compound; symmetry; system; functional; result; expt.
GeAs2O7; Pnn2; -; r2SCAN+rVV10; "DOS effective mass of electrons mde 0.41 m_0; valence-band DOS effective mass 13.87 m_0; closest approach in energy of the next band to the lowest conduction band in the vicinity of the CBM 1.59 eV; minimum directional electron effective mass 0.39 m_0; effective electron mass mn* in the direction of largest mass 0.46 m_0; abs(Ec↑ − Ec↓) 0.00 eV"; -
Mg2Cd2OF6; Fd-3m; -; r2SCAN+rVV10; "self-trapped hole (STH) binding energy 0.73 eV; STH level depth 1.90 eV"; -
Al4O2(BO4)(BO3); Cmc21; (010) surface; r2SCAN+rVV10; "ionisation energy I at the semilocal level 8.26 eV; semi-local DFT electron affinity (EA) 2.43 eV"; -
In₂ScSe₄; R-3m, No. 166; (0001) surface; r2SCAN+rVV10; work function Φ 4.0 eV; -
CaScO2; R-3m; (10-17) surface; r2SCAN meta-GGA; work function Φ 2.8 eV; -
Al₃O₅H; C2, No. 5; treated as non-magnetic; r2SCAN meta-GGA; ΔEf -2.9 eV atom⁻¹; -
Sm2MgGe2; P4/mbm; -; r2SCAN meta-GGA; ΔEf -0.9 eV atom⁻¹; -
BaSrC₂N₄; P4/nbm, No. 125; site: Ba; PBEsol ΔSCF, scaled to measurement; est. first 4f-to-5d transition energy of Ce(III) in absorption 2.80 eV; -
Hf₅Sb₄; P6₃/mcm, No. 193; -; r2SCAN meta-GGA; compression modulus 118 GPa; -
GaTlTe₂; C2/c, No. 15; -; r2SCAN+rVV10; volume 33 Å^3/atom; GaTlTe2 (I4/mcm): volume 30.48 Å³/atom (diffraction)
GaCuBa; Pnma, No. 62; (010) surface; r2SCAN meta-GGA; E_surf 0.5 J/m^2; -
La3CuO2S3; Pnma; -; r2SCAN meta-GGA; compression modulus 90 GPa; -